Benchmark for C30H28S2 (P-1)

Volume. Measurements give 9.23 Å³/atom (123 K, diffraction). Calculations give 9.5 Å³/atom with r2SCAN+rVV10.